Calculated properties

- trigonal Al3Ir (No. 164): optB88-vdW (remark: doubtful) average Fermi velocity 5.588 10⁵ m/s
- rhombohedral SnSc2Te (No. 160): DFT (LDA) DOS near EF (about ±0.2 eV) 0.633 states/eV per atom, average Fermi velocity 2.936 10⁵ m/s
- B2 AlRu, biaxial ε∥ = +1.5%, (110) plane: vdW-DF3-opt2 (remark: without LO-TO splitting) top zone-centre optical mode 318 cm^-1
- anhydrite (CaSO4), under uniaxial strain of +1.6% in the [100] direction, other dimensions fixed: DFT-PBEsol strain-induced change in total energy 1.174 meV per atom, longitudinal stress in uniaxial tension (+) or compression (−) 1.789 GPa
- IrNiCu2Al4 (Pmmm): DFT-r2SCAN heat of formation -0.54 eV atom⁻¹
- BN (P-6m2), +1.5% uniaxial strain along [0001]: vdW-DF-cx (remark: without LO-TO splitting) top zone-centre optical mode 1386 cm^-1 [lab value: unstrained BN (hexagonal, P63/mmc): highest zone-centre phonon = 1370 cm⁻¹ (Lorentz oscillator parameters from literature infrared data)]
- rhombohedral ordered Cs0.5K0.5H (No. 160): optB88-vdW single-crystal elastic constant C13 3.95 GPa, single-crystal elastic constant C33 32.65 GPa, single-crystal elastic constant C44 7.62 GPa, Poisson's ratio (Voigt–Reuss–Hill average) 0.226, polycrystalline longitudinal elastic wave velocity vl 2.986 km s⁻¹, polycrystalline transverse sound velocity 1.778 km s⁻¹
- orthorhombic HfCa5BaO8 (No. 71): DFT-r2SCAN heat of formation -3.23 eV atom⁻¹
- monoclinic HfNb5 (No. 12), -0.5% strain applied along the [100] axis: DFT-r2SCAN longest Hf bond length in the first coordination shell 3.364 Å
- cinnabar-type HgSe, (11-20) biaxial strain, ε∥ = +3%, ε⊥ = 0: PBEsol+D3(BJ) strain-induced change in total energy 12.23 meV per atom, mean in-plane stress (negative in compression) 2.740 GPa
- rhombohedral Al3CoTa2 (No. 166): DFT-r2SCAN unit-cell parameter a 5.062 Å, c 11.78 Å, mass density 9.560 g/cm³, average nearest-neighbor distance ⟨dNN⟩ 2.592 Å, smallest first-neighbour distance of tantalum 2.881 Å, longest Ta bond length in the first coordination shell 3.101 Å
- InB3N4 (Cm), +1% biaxial strain in the (001) plane, other dimensions held: GW (G0W0@r2SCAN) calculated minimum direct energy gap 1.755 eV
- monoclinic Al2Cs2As2S (No. 12): DFT-HSE06 lowest ω_opt(Γ) (< 0 if imaginary) 47.85 cm^-1
- trigonal AlW2RuN4 (No. 156): DFT-PBEsol atomic volume 11.2 A^3/atom
- tetragonal ZrSc2ZnN4 (No. 82): DFT-PBEsol heat of formation -1.31 eV atom⁻¹
- triclinic CuC2N2O2 (No. 2): rVV10 (remark: not the ground state; without LO-TO splitting) top zone-centre optical mode 2179 cm^-1
- orthorhombic HgZnRh4Nb2 (No. 65): DFT-r2SCAN mass density 11.73 g/cm³, average nearest-neighbor distance ⟨dNN⟩ 2.721 Å, unit-cell parameter a 5.818 Å, unit-cell parameter b 7.190 Å, c 5.843 Å, mean nearest-neighbour (NN) distance of zinc for a coordination number of 12 2.776 Å
- monoclinic HgPd5 (No. 12): rev-vdW-DF2 DOS near EF (about ±0.4 eV) 1.291 states/eV per atom
- orthorhombic Sn2Pd (No. 58): DFT-HSE06 lowest ω_opt(Γ) (< 0 if imaginary) 43.38 cm^-1
- rhombohedral Cd5PbTe5S (No. 146): DFT-PBEsol B0 37 GPa
- trigonal Cd3MgSeTe3 (No. 156), -0.75% strain applied along the [11-20] axis: DFT-HSE06 unit-cell parameter a 4.553 Å, c 14.89 Å, mass density 5.142 g/cm³, average nearest-neighbor distance ⟨dNN⟩ 2.756 Å, smallest first-neighbour distance of cadmium 2.664 Å, longest Cd bond length in the first coordination shell 2.847 Å
- rhombohedral Ag2SrSe2 (No. 166): B3LYP calculated minimum direct energy gap 1.286 eV
- LiGaSe2 (P-4m2): DFT-HSE06 calculated minimum direct energy gap 2.342 eV [lab value: LiGaSe2 (Pna21): band gap = 3.66 eV (at 80 K, from the optical absorption edge, on a single crystal)]
- HfZrRh4 (F-43m): r2SCAN-L calculated bandgap 0.00 eV